Simulation summary

Formula  Space group  System  Theory  V/N [Å³ per atom]  expt.
CuHg2BS4  I-4  +0.75% [100] uniaxial strain  r²SCAN  19.3  -
MoAl7  P2/m  -  PET-OMAD-S (machine-learned potential)  15.6  -
RbZnSb  P-6m2  -  PET-MAD-S 1.6 (machine-learned potential)  33.4  -
K2ThPbSeS3  Pm  -  PET-OMat-S (machine-learned potential)  30.0  -
PdAlTe4  C2/m  -1.6% biaxial strain parallel to (001)  r²SCAN  26.2  -
Mn2As7P  P1  -  GGA-PBEsol  17.2  -
PdAuZn  I4mm  -  optB88-vdW  15.7  -
KAgPo  P4/nmm  -  GGA-PBEsol  31.5  -
Sc2CH2  P-3m1  -  rVV10  10.9  -
Sr2SnPbSi  Pm  -  HSE06  31.5  -
LuSbO4  I41/a  -  optB86b-vdW  12.2  -
CsYMgSe3  Cmcm  -  GGA-PBEsol  30.5  -
Cd2CuInS4  I-42m  -  GGA-PBEsol  22.6  -
MgCu2SiS4  Pmn21  -  GGA-PBEsol  18.3  volume = 18.83 Å³/atom (293 K, diffraction)
Ba2IrZnN  P4/mmm  -1% [110] uniaxial strain  HSE06  25.3  -
HfSn2PtS8  C2/m  -1.5% biaxial strain parallel to (100)  HSE06  22.3  -
LiZrRuAs  F-43m  -  r²SCAN  14.9  -
TiNiGe  Pnma  -1.5% biaxial strain parallel to (001)  rev-vdW-DF2  13.7  -
ScSnN  P-6m2  -  r²SCAN  17.4  -
MoSe2  R-3m  -  r2SCAN+rVV10  20.3  -
HfSiC2  Pmc21  -2.4% biaxial strain parallel to (001)  HSE06  12.4  -
ordered HgS0.25Se0.75  Pm  -  Stillinger-Weber (force field)  27.3  -
NbF4  I4/mmm  +1% [100] uniaxial strain  vdW-DF-cx  13.7  -
CsPbI3  I4/mcm  -  PET-OMat-S (machine-learned potential)  50.6  CsPbI3 (Pnma): volume = 44.51 Å³/atom (295 K, diffraction)